Crystal & Symmetry & System & Functional & Remark & Result & experiment \\
\hline
Mo₂SSe₃ & P2₁/m & - & r2SCAN+D3(BJ) & - & average volume per atom 20 Å³ per atom & - \\
Zr₄N₂O₅ & I4cm & (110) plane strained biaxially by -1% & DFT-r2SCAN & - & lattice parameter along the a axis 10.20 Å; c-axis lattice parameter 9.988 Å; calculated density 6.043 g/cm³; mean nearest-neighbour (NN) spacing 2.150 Å; minimum first-shell coordination distance d_min of O 2.133 Å; first-shell O bond distance (max.) 2.312 Å & - \\
MgRu₂Nb & Fm-3m & - & DFT-PBEsol & - & average volume per atom 15 Å³ per atom & - \\
AuSnSb & F-43m & - & DFT-PBEsol & without LO-TO splitting & ω_max(Γ) 100 cm-1 & - \\
Zn₃Sn₂S₃Se₂ & R3m & - & PET-OMat-S (machine-learned potential) & - & heat of formation -0.5 eV/atom & - \\
CaPb₂NP & P4/mmm & - & DFT-HSE06 & - & DOS within ~0.2 eV of EF 0.209 states/eV per atom & - \\
USbTe & P4/nmm & - & HSE03 & - & calculated band gap 0.0 eV & band gap = 0 eV (a metal, no gap) \\
TlKI₂ & R-3m & 4 GPa & DD-RSH-CAM & - & calculated lowest direct bandgap 4.138 eV & - \\
Nb₅Ta₄ & I4/mmm & - & LDA (VWN) & - & DOS within ~0.2 eV of EF 1.419 states/eV per atom & - \\
Ga₂Al₂PAs₃ & F-43m & - & SCAN0 & - & calculated band gap 2.8 eV & - \\
C₄H₁₂F₄O₂S₂Sn₂ & P-1 & 4.5 GPa & r2SCAN+rVV10 & - & average electron effective mass 1.09 m_0 & - \\
MgZrNi & P-62m & - & SevenNet-l3i5 (machine-learned potential) & doubtful: it relaxed to a cell whose proportions differ from the given one's by over 8%; without LO-TO splitting & ω_max(Γ) 314 cm-1 & - \\
MoHgBa₂O₆ & Fm-3m & - & DFT-r2SCAN & doubtful & mh* (harmonic average over directions) 0.571 m_0 & - \\
PtCu₄Co₂Mn & Fmm2 & - & DFT-r2SCAN & - & calculated density 10.47 g/cm³; mean nearest-neighbour (NN) spacing 2.550 Å; lattice parameter along the a axis 5.122 Å; cell parameter along the b axis 8.515 Å; c-axis lattice parameter 9.049 Å; mean bond length between the Cu site and its 12 nearest neighbours 2.593 Å & - \\
AgCu₇ & P-6m2 & - & DFT-r2SCAN & - & DOS within ~0.2 eV of EF 0.328 states/eV per atom & - \\
In2GaAlAs4 & R3m & - & DFT-r2SCAN & - & lattice parameter along the a axis 4.162 Å; c-axis lattice parameter 40.95 Å; calculated density 5.076 g/cm³; mean nearest-neighbour (NN) spacing 2.516 Å & - \\